crystal, space group, functional, volume [Å³ per atom], experiment
HgZn4S2Te3, R3m, Stillinger-Weber (force field), 26, -
tetragonal lanthanum vanadate, I4_1/amd, PBEsol, 15, LaVO4 (P21/c): volume 13.91 Å³/atom (diffraction)